formula, space group, case, method, average volume per atom [Å^3/atom], experimental value
Ta3Nb3As3Sb2P, "C2, #5", -2.25% isotropic strain within the (001) plane, r2SCAN, 18, -
ordered Al0.2Ga0.8P0.8Sb0.2, "R3m, #160", -, GFN1-xTB (tight binding), 23, -
Sr2ZnTe2F2, "P-4m2, #115", -, PBEsol, 23, -
Ga2At3, "I4_1/amd, #141", -1.5% isotropic strain within the (110) plane, PBEsol, 34, -
Cs2CaTe2, "Ibam, #72", -, PET-OMat-S (machine-learned potential), 52, -
Zn7Se4S2Te, "Cm, #8", -, PBEsol, 22, -
TaNiGa, "F-43m, #216", +2% isotropic strain within the (001) plane, PET-OMat-S (machine-learned potential), 16, -
Ag2HgGeTe4, I-42m, -, BLYP+D3(BJ), 32, -
Na2Ca2AsP, P-4m2, -, r2SCAN, 27, -
In6P3AsSb2, "P3m1, #156", -0.5% axial strain in the [1-100] direction, r2SCAN, 29, -
Te2Se, "R3m, #160", at p = 0.5 GPa, HSE06+D3(BJ), 28, -
RuCoNiAl3, P4mm, +2% biaxial strain in the (110) plane, MACE-MPA-0 (machine-learned potential), 13, -
TiTaPdAl3, "Amm2, #38", -, PBEsol, 15, -
Ti2PdPtGe2, P-4m2, -, r2SCAN, 17, -
Nd3SrN, "Pm-3m, #221", -, PET-OMat-S (machine-learned potential), 29, -
AgPN2, "I-42d, #122", -, r2SCAN+rVV10, 11, -
L10 AuCu, P4/mmm, -1.6% uniaxial strain along [001], N12, 14, unstrained AuCu (P4/mmm): volume = 14.39 Å³/atom (diffraction)
FeAsTe, P21/c, -2% uniaxial strain along [010], r2SCAN, 18, -
Mg2YSi2, "P4/mmm, #123", -, HSE06, 20, -
Pt7Zn, "Fm-3m, #225", -, PBEsol, 15, -
ordered Zr2Si0.5Ge0.5, "Imma, #74", -, GAM, 19, -
YScAlN3, "P3m1, #156", +1.6% axial strain in the [1-100] direction, r2SCAN, 12, -
CuGeAsTe, R3m, -, HSE06, 25, -
ScAsSe3, "P2_1/m, #11", -, r2SCAN, 25, -